Computed values

Q: What does HSE06 hybrid DFT give for a sheet of ZrTiSnTe6 (remark: doubtful: this k-mesh is coarse for a metal)?
A: The work function is 5.01 eV.

Q: What does PBE+D3(BJ) give for Ge1 S5 Se5 Sn4 (space group P3m1, no. 156) ((0001) in-plane biaxial strain of -1.5%)?
A: The volume is 22.9 Å³ per atom.

Task: estimate the GW (G0W0 from PBE) result for the zirconium titanium chloride ZrTiCl8 (space group P2, no. 3) ((001) in-plane biaxial strain of +1.5%).
Answer: theoretical smallest direct gap 5.106 eV

Task: estimate the optB88-vdW result for beta-SrCN2.
Answer: theoretical band gap 3.04 eV

Task: estimate the DFT (PBE) result for ZrO2 (space group P42/nmc) (+3% biaxial strain in the (001) plane, other dimensions held).
Answer: lowest optical phonon at the zone centre (negative if imaginary) -58.52 cm⁻¹, mean electronic relative permittivity 5.538, long-wavelength refractive index (mean over directions) 2.353 and birefringence (extraordinary less ordinary index) -0.234
As measured, ZrO2 (tetragonal, P42/nmc) has a refractive index of 2.05 (film, visible region, approximate). As measured, unstrained ZrO2 (baddeleyite, P21/c) has a size of the birefringence of 0.07 (greatest minus least index). As measured, unstrained ZrO2 (tetragonal, P42/nmc) has an electronic permittivity of 4.9 (average over directions).

Q: What does DFT (PBE) give for Ti2SeTe3 (space group P3m1) (on the lattice of Mo2SeTe3)?
A: The density of states within about 0.2 eV of the Fermi level is 0.697 states/eV per atom.

Task: estimate the DFT (PBEsol) result for Hg4 S3 Te1 (space group I-42m, no. 121) (ordered variant in Fmm2).
Answer: formation energy -0.15 eV per atom

Task: estimate the DFT (PBEsol) result for the Cu-Ag-Ga-Sn compound Cu4Ag2GaSn (space group Amm2, no. 38) ((010) in-plane biaxial strain of -1%).
Answer: density of states within about 0.2 eV of the Fermi level 0.265 states/eV per atom, energy relative to the unstrained cell 0.516 meV/atom and mean in-plane stress, positive in tension -0.502 GPa

Task: estimate the DFT (PBEsol) result for the zinc nickel oxide ZnNi2O4 (space group Imma, no. 74) (uniaxially strained by -2.25% along [100]).
Answer: volume 9.7 Å³ per atom

Task: estimate the DFT (PBEsol) result for the strontium niobium oxide SrNb2O6 (space group P4/mmm, no. 123) (remark: doubtful).
Answer: hole mass (harmonic mean over directions) 1.405 m_e

Q: What does PBE+D3 give for the potassium sodium silver iodide KNaAgI3 (space group Pmm2, no. 25)?
A: The theoretical band gap is 2.24 eV.

Task: estimate the HSE03 result for Ge7 Sn1 (space group P3m1, no. 156) ((0001) in-plane biaxial strain of +3%) (remark: doubtful: the step to a band edge, which was taken from another method's bands, may not hold here).
Answer: theoretical band gap 0.00 eV
As measured, Ge7 Sn1 (alloy, Fd-3m) has a band gap of 0.46 eV (film, 295 K, photoluminescence peak).

Q: What does DFT (PBEsol) give for Pt3Zn3Sn2 (space group Pmm2) (-0.8% uniaxial strain along [100])?
A: The density of states within about 0.2 eV of the Fermi level is 0.346 states/eV per atom, the energy relative to the unstrained cell is 0.150 meV/atom and the uniaxial stress, positive in tension is -0.458 GPa.

Q: What does SevenNet-l3i5 (machine-learned potential) give for the Sc-V-Zn compound ScVZn2 (space group P4/mmm, no. 123)?
A: The volume is 16.1 Å³ per atom.

Task: estimate the r2SCAN meta-GGA result for the palladium nickel germanide PdNi3Ge4 (space group Pm, no. 6).
Answer: density of states within about 0.2 eV of the Fermi level 0.274 states/eV per atom

Task: estimate the GW (G0W0 from PBE) result for As1 Ge2 Sb1 Te5 (space group P3m1, no. 156) (remark: doubtful: the step to a band edge, which was taken from another method's bands, may not hold here).
Answer: theoretical band gap 0.21 eV

Task: estimate the PBE+rVV10L result for rock-salt InN (pressure: 3 GPa).
Answer: density of states within about 0.2 eV of the Fermi level 0.010 states/eV per atom

Task: estimate the HSE06+D3(BJ) result for O3 Te1 (space group R-3c, no. 167).
Answer: theoretical smallest direct gap 2.798 eV

Task: estimate the WC result for the molybdenum nitride MoN (space group P6_3/mmc, no. 194) (in the NbN lattice).
Answer: theoretical band gap 0.00 eV
Experiment gives unstrained MoN (phase not stated) a band gap of 0 eV (a metal, no gap).

Task: estimate the DFT-LDA result for the tin telluride SnTe2 (space group Fd-3m, no. 227) ((001) in-plane biaxial strain of -1.5%).
Answer: density of states within about 0.4 eV of the Fermi level 0.629 states/eV per atom and mean in-plane stress, positive in tension -0.769 GPa

Task: estimate the DFT (PBEsol) result for the hafnium zirconium titanium oxide Hf2ZrTiO8 (space group Cm, no. 8) ((010) in-plane biaxial strain of -2%).
Answer: hole mass (harmonic mean over directions) 2.549 m_e, energy relative to the unstrained cell 12.54 meV/atom and mean in-plane stress, positive in tension -7.603 GPa

Task: estimate the PET-OMat-S (machine-learned potential) result for the titanium vanadium oxide TiVO4 (space group Pc, no. 7) ((010) in-plane biaxial strain of -3%).
Answer: volume 10.2 Å³ per atom

Q: What does DFT (PBE) give for Pb7 S4 Se3 (space group R-3m, no. 166) (+2.25% axial strain along [0001] at fixed cross-section)?
A: The mean distance to the nearest neighbour is 3.060 Å, the shortest distance from S to its first shell of neighbours is 3.037 Å and the longest distance from S to its first shell of neighbours is 3.041 Å.

Q: What does DFT (PBE) give for the lead zirconium titanium oxide Pb5Zr3Ti2O15 (space group R3m, no. 160)?
A: The lattice constant a is 5.812 Å, the lattice constant c is 36.32 Å, the density is 7.715 g/cm³, the mean distance to the nearest neighbour is 2.076 Å, the shortest distance from O to its first shell of neighbours is 1.877 Å and the longest distance from O to its first shell of neighbours is 2.460 Å.

Task: estimate the DFT (PBEsol) result for the strontium titanium tin sulfide SrTi2SnS6 (space group P4/mmm, no. 123).
Answer: density of states within about 0.2 eV of the Fermi level 0.290 states/eV per atom

Task: estimate the DFT (PBEsol) result for Cd1 S1 Se1 Zn1 (space group P3m1, no. 156) (uniaxially strained by -2.4% along [0001]).
Answer: lowest optical phonon at the zone centre (negative if imaginary) 38.52 cm⁻¹

Q: What does PET-OMAD-S (machine-learned potential) give for the yttrium scandium indium nitride YSc3In3N7 (space group R3m, no. 160) (remark: without LO-TO splitting)?
A: The highest zone-center phonon is 613 cm⁻¹.

Task: estimate the r2SCAN meta-GGA result for SnSi3 (space group P21/m) (on the lattice of GeSi3).
Answer: lowest optical phonon at the zone centre (negative if imaginary) -71.48 cm⁻¹

Task: estimate the DFT (PBEsol) result for Ge1 O8 Si3 (space group C2, no. 5).
Answer: electron effective mass 0.60 electron masses

Q: What does DFT (PBEsol) give for a 2D slab of Br1 Cl1 P2 Zr2 (-2% in-plane biaxial strain) (remark: doubtful)?
A: The work function is 3.96 eV.

Task: estimate the Stillinger-Weber (force field) result for Cd4S2SeTe (space group Cm).
Answer: volume 27.7 Å³ per atom

Task: estimate the r2SCAN meta-GGA result for FeCo3 (space group P4/mmm).
Answer: volume 11.1 Å³ per atom